Compound  Space group  Theory  Remark  Result  measured
As1 Ca1 I1 Zn1  Pmm2, #25  PBE+D3(BJ)  doubtful  harmonic mean of the directional hole effective masses 1.746 m₀  -
titanium(IV) oxide-II  Pbcn, #60  Buckingham (force field)  -  cell volume per atom 10.0 Å3/atom  TiO2 (P42/mnm): volume 10.41 Å³/atom (diffraction)